Simulation summary

Experiment gives CdS (F-43m) a highest zone-centre phonon of 246 cm⁻¹ (film, 4.1 nm, 100 K, in situ resonant Raman). r²SCAN gives rock-salt CdS (ε$_{biax}$ = +0.5% in the (110) plane) (remark: without LO-TO splitting) a maximum zone-center phonon frequency (no LO-TO splitting) of 139 cm-1.

r²SCAN gives CaK$_{2}$IBr$_{3}$ [No. 8] (+3% strain along [010], no Poisson relaxation) (remark: without LO-TO splitting) a maximum zone-center phonon frequency (no LO-TO splitting) of 198 cm-1.

PET-MAD-S 1.6 (machine-learned potential) gives PdLa$_{2}$Si$_{3}$ [No. 25] (ε$_{biax}$ = +1% in the (001) plane) (remark: without LO-TO splitting) a maximum zone-center phonon frequency (no LO-TO splitting) of 380 cm-1.

r²SCAN gives TaLiNa$_{2}$S$_{4}$ [No. 111] (+1% uniaxial deformation along [100]) (remark: without LO-TO splitting) a maximum zone-center phonon frequency (no LO-TO splitting) of 443 cm-1.

PET-OMAD-S (machine-learned potential) predicts that In$_{2}$RhPd [No. 225] (remark: without LO-TO splitting) has a maximum zone-center phonon frequency (no LO-TO splitting) of 161 cm-1.

r²SCAN predicts that Al$_{3}$GaP$_{3}$As [No. 25] (remark: without LO-TO splitting) has a maximum zone-center phonon frequency (no LO-TO splitting) of 464 cm-1.

r²SCAN predicts that Sc$_{2}$PBi [No. 194] (ε$_{biax}$ = +1.5% in the (11-20) plane) (remark: without LO-TO splitting) has a maximum zone-center phonon frequency (no LO-TO splitting) of 303 cm-1.

PET-OMat-S (machine-learned potential) predicts that AgCuY$_{2}$ [No. 38] (remark: without LO-TO splitting) has a maximum zone-center phonon frequency (no LO-TO splitting) of 155 cm-1.

MACE-MPA-0 (machine-learned potential) gives CaCs$_{2}$Cl$_{2}$I$_{2}$ [No. 139] (remark: without LO-TO splitting) a maximum zone-center phonon frequency (no LO-TO splitting) of 211 cm-1.

r²SCAN gives KPtO6I [P312] (-0.75% biaxial strain in the (11-20) plane) (remark: without LO-TO splitting) a maximum zone-center phonon frequency (no LO-TO splitting) of 672 cm-1.

SevenNet-l3i5+D3(BJ) (machine-learned potential) predicts that TiHf$_{2}$S$_{4}$Se$_{2}$ [No. 156] (remark: without LO-TO splitting) has a maximum zone-center phonon frequency (no LO-TO splitting) of 349 cm-1.

r²SCAN predicts that CsSbCl$_{6}$ [No. 148] (ε$_{biax}$ = -1.2% in the (0001) plane) (remark: without LO-TO splitting) has a maximum zone-center phonon frequency (no LO-TO splitting) of 325 cm-1.

PET-OMat-S (machine-learned potential) gives V$_{2}$InLuO$_{8}$ [No. 82] (remark: without LO-TO splitting) a maximum zone-center phonon frequency (no LO-TO splitting) of 792 cm-1.

r²SCAN gives Pb$_{2}$Mg$_{2}$SeTe$_{3}$ [No. 115] (remark: without LO-TO splitting) a maximum zone-center phonon frequency (no LO-TO splitting) of 263 cm-1.

optB88-vdW gives Sc$_{2}$PN [No. 123] (at 3 GPa) (remark: without LO-TO splitting) a maximum zone-center phonon frequency (no LO-TO splitting) of 460 cm-1.

GGA-PBEsol gives BeCaF$_{4}$ [No. 88] (remark: without LO-TO splitting) a maximum zone-center phonon frequency (no LO-TO splitting) of 769 cm-1.

r²SCAN predicts that HfMnPdRh [F-43m] (remark: without LO-TO splitting) has a maximum zone-center phonon frequency (no LO-TO splitting) of 195 cm-1.

Experimentally, unstrained Sc2O3 (Ia-3) has a highest zone-centre phonon of 669 cm⁻¹ (powder, Raman). r²SCAN predicts that B-type Sc$_{2}$O$_{3}$ [No. 12] (+1.5% uniaxial deformation along [001]) (remark: without LO-TO splitting) has a maximum zone-center phonon frequency (no LO-TO splitting) of 680 cm-1.

GGA-PBEsol predicts that AgAuCaMg [No. 216] (remark: without LO-TO splitting) has a maximum zone-center phonon frequency (no LO-TO splitting) of 228 cm-1.

GGA-PBEsol predicts that HfLi$_{2}$P$_{2}$ [No. 164] (remark: without LO-TO splitting) has a maximum zone-center phonon frequency (no LO-TO splitting) of 441 cm-1.

PET-OMAD-S (machine-learned potential) gives AlPt$_{2}$Ti [No. 225] (lattice parameters set to TiCu$_{2}$Al values) (remark: without LO-TO splitting) a maximum zone-center phonon frequency (no LO-TO splitting) of 348 cm-1.

When BeO (bromellite, P63mc) at ambient pressure is measured, the highest zone-centre phonon is 1097 cm⁻¹ (Raman). r²SCAN predicts that BeO [No. 223] (at 5 GPa) (remark: without LO-TO splitting) has a maximum zone-center phonon frequency (no LO-TO splitting) of 1059 cm-1.

HSE03 predicts that Fe3SnAl2 [P4/mmm] (remark: doubtful; without LO-TO splitting) has a maximum zone-center phonon frequency (no LO-TO splitting) of 295 cm-1.

PET-MAD-S 1.6 (machine-learned potential) predicts that Ti2Ru5Ir [Amm2] (remark: without LO-TO splitting) has a maximum zone-center phonon frequency (no LO-TO splitting) of 250 cm-1.

PET-OMAD-S (machine-learned potential) predicts that AlWCo$_{2}$ [No. 123] (remark: without LO-TO splitting) has a maximum zone-center phonon frequency (no LO-TO splitting) of 352 cm-1.

GGA-PBEsol predicts that AuLaAs [No. 194] (remark: without LO-TO splitting) has a maximum zone-center phonon frequency (no LO-TO splitting) of 199 cm-1.

r²SCAN gives InMoO4F [C2/m] (-3% uniaxial strain along [001]) (remark: without LO-TO splitting) a maximum zone-center phonon frequency (no LO-TO splitting) of 994 cm-1.

GGA-PBEsol gives Pb$_{3}$GeS$_{4}$ [No. 38] (lattice parameters set to Pb$_{3}$SnS$_{4}$ values) (remark: without LO-TO splitting) a maximum zone-center phonon frequency (no LO-TO splitting) of 296 cm-1.

GGA-PBEsol gives MgAu$_{2}$SiSe$_{2}$Te$_{2}$ [No. 5] (remark: without LO-TO splitting) a maximum zone-center phonon frequency (no LO-TO splitting) of 390 cm-1.

r²SCAN predicts that BaLaS2F [P4/nmm] (+0.5% biaxial strain in the (100) plane) (remark: without LO-TO splitting) has a maximum zone-center phonon frequency (no LO-TO splitting) of 368 cm-1.

GGA-PBEsol predicts that In$_{2}$Ir$_{2}$B [No. 71] (remark: without LO-TO splitting) has a maximum zone-center phonon frequency (no LO-TO splitting) of 626 cm-1.

LDA gives Pb$_{2}$SSe$_{2}$Te [No. 156] (remark: doubtful: this method may have relaxed the cell to another structure than the given one; without LO-TO splitting) a maximum zone-center phonon frequency (no LO-TO splitting) of 231 cm-1.